Benchmark for CeNi2Ge2 (I4/mmm)

### Lattice constant c
| source | value | notes |
|---|---|---|
| DFT-PBEsol | 9.649 Å | calculated |
| experiment | 9.854 Å | ThCr2Si2 type |
| experiment | 9.84 Å | CeGa2Al2 (BaAl4) type, X-ray diffraction |
| experiment | 9.851 Å | X-ray diffraction |

### Lattice constant a
| source | value | notes |
|---|---|---|
| DFT-PBEsol | 4.082 Å | calculated |
| experiment | 4.15 Å | polycrystal, 295 K, X-ray powder diffraction |
| experiment | 4.154 Å | X-ray diffraction |

### Band gap
| source | value | notes |
|---|---|---|
| DFT-PBE | 0.00 eV | calculated |
| v2-sregTM | 0.00 eV | calculated |
| LDA (VWN) | 0.00 eV | calculated |
| DFT-PBEsol | 0.00 eV | calculated |
| PBEsol+SOC | 0.00 eV | calculated |
| AM05 | 0.00 eV | calculated |
| DFT-HSE06 | 0.00 eV | calculated |
| DFT-r2SCAN | 0.00 eV | calculated |
| optB86b-vdW | 0.00 eV | calculated |
| experiment | 0 eV | a metal, no gap |